Crystal	Symmetry	System	Theory	Remark	Result	observed
PbZnSSe	#156	-	DFT-r2SCAN	-	electron effective mass 0.22 electron masses	-
BeCdSi2As4	#82	-	DFT-HSE06	without LO-TO splitting	highest zone-center phonon 481 cm⁻¹	-
SrTl2O2	#166	-	evGW0@r2SCAN	-	theoretical band gap 2.07 eV	-
TaNbW10	#2	-	DFT-r2SCAN	-	lattice constant a 5.289 Å; lattice constant b 6.364 Å; lattice constant c 6.949 Å; density 18.05 g/cm³; mean distance to the nearest neighbour 2.742 Å	-
In2GaAl3N6	#156	-	DFT-PBEsol	-	theoretical band gap 0.76 eV	-
Cs3RbCu2P2	#6	-	PBEsol+U	-	volume 30.6 Å³ per atom	-
YScZr	#156	-	DFT-r2SCAN	-	lowest optical phonon at the zone centre (negative if imaginary) 53.55 cm⁻¹	-
Hf2TiS2Se4	#156	-4.5% equibiaxial strain in (0001)	r2SCAN+D3(BJ)	-	lattice constant a 3.482 Å; lattice constant c 18.48 Å; density 6.720 g/cm³; mean distance to the nearest neighbour 2.552 Å; shortest distance from S to its first shell of neighbours 2.508 Å; longest distance from S to its first shell of neighbours 2.510 Å	-
Ge3Pb5	#215	-	DFT-r2SCAN	-	density 7.588 g/cm³; mean distance to the nearest neighbour 2.796 Å; lattice constant a 6.498 Å; mean distance from the Pb site to its 4 nearest neighbours 2.839 Å	-
Y2CoPtB	#123	-	DFT-PBEsol	-	density of states within about 0.2 eV of the Fermi level 0.622 states/eV per atom; shear modulus (Hill average) 41.08 GPa; Young's modulus (Hill average) 110.1 GPa; elastic constant C11 204.0 GPa; elastic constant C12 59.86 GPa; elastic constant C13 51.60 GPa	-
cubic BAs	F-43m	-	AFQMC	-	bulk modulus 147 GPa	bulk modulus 148 GPa (zinc blende)
Pt2Ni2Cu3Ru	#69	-	DFT-HSE06	-	theoretical band gap 0.00 eV	-